First-principles data

formula & space group & case & functional & calculated band-gap energy [eV] & measured \\
\hline
trigonal Ta$_{3}$NbW$_{2}$C$_{3}$ & P3m1 & ordered, space group P3m1, 12% unlike pairs & HSE06 & 0.00 & - \\
MgGeN2 & Cm & - & HSE06 & 2.77 & MgGeN2 (Pna21): band gap = 4.28 eV (film, optical transmittance) \\
hexagonal WMo$_{2}$Se$_{6}$ & P$\bar{6}$m2 & - & HSEsol & 1.45 & - \\
V5W2 & R-3m & - & r2SCAN+SOC & 0.00 & - \\